Computed values

Calculations on Cu₅NiCo₄ (space group P3m1, #156) with GGA-PBEsol yield an atomic volume of 10.9 Å3/atom. With Stillinger-Weber (force field), we obtain for CdZnTe2 (space group P3m1) an atomic volume of 31.0 Å3/atom. Calculations on Zn₃HgSSe₃ (space group Cm, #8) ((001) in-plane biaxial strain of -1.2%) with PET-OMat-S (machine-learned potential) yield an atomic volume of 24.0 Å3/atom. In the lab, unstrained CuAu3 (Pm-3m) shows a volume of 15.58 Å³/atom (diffraction). With EAM (force field), we obtain for L12-ordered CuAu₃ ((110) in-plane biaxial strain of +1%) an atomic volume of 15.4 Å3/atom.